Computed values

compound, space group, measured, theory, remark, result
sillenite Bi12GeO20, -, "shear modulus 32 GPa, Young's modulus 82 GPa, Poisson's ratio 0.28, C11 128.48 GPa (single crystal, 300 K), C12 29.42 GPa (single crystal, 300 K)", PBE+D3, -, isotropic shear modulus 33.5 GPa; aggregate Young's modulus 84.7 GPa; isotropic Poisson's ratio 0.262; C11 122 GPa; C12 27.6 GPa; C13 27.6 GPa
hexagonal HoMnO3, No. 185, -, vdW-DF2, in its own antiferromagnetic order; 4f moments left out, magnetization M 0.00 μB per atom
C14 TiCr2, P63/mmc, -, revPBE+D3, -, enthalpy of formation -0.08 eV atom⁻¹
ScNi2, Fd-3m, -, r2SCAN+rVV10, -, cohesive energy 5.16 eV atom⁻¹
wurtzite AgI, -, "bulk modulus 24 GPa (B4, 295 K)", DFT-r2SCAN, -, bulk modulus B_0 29 GPa
NaBa4Sb3O12, No. 229, -, DFT (LDA), -, ε_∞ 4.37
FePS3, No. 12, volume 19.73 Å³/atom (diffraction), rVV10, -, volume 19.6 A^3/atom
2H-MoSe2, No. 194, "C33 54.9 GPa (femtosecond pump-probe), C44 18.8 GPa (single crystal, micro-Brillouin light scattering), C66 71 GPa (single crystal, micro-Brillouin light scattering)", OFR2, -, C33 28.1 GPa; C44 11.0 GPa; C66 66.8 GPa
NaCl-type LaN, -, volume 18.50 Å³/atom (diffraction), RPBE, -, volume 19.1 A^3/atom
filled skutterudite LaFe4Sb12, -, "longitudinal speed of sound 4.6 km/s (skutterudite, 298 K, 99% dense), transverse speed of sound 2.71 km/s (skutterudite, 298 K, 99% dense), Debye temperature 315 K (skutterudite, 298 K, from elastic constants, 99% dense)", rVV10, -, longitudinal sound velocity 4.49 km s⁻¹; v_T 2.66 km s⁻¹; Debye temperature θ_D 304 K
Cs3Nb2AsSe11, No. 9, -, AM05, -, enthalpy of formation -0.76 eV atom⁻¹
Cs2MgGe3Se8, No. 19, "volume 30.95 Å³/atom (293 K, diffraction)", r2SCAN+D4, -, volume 31.5 A^3/atom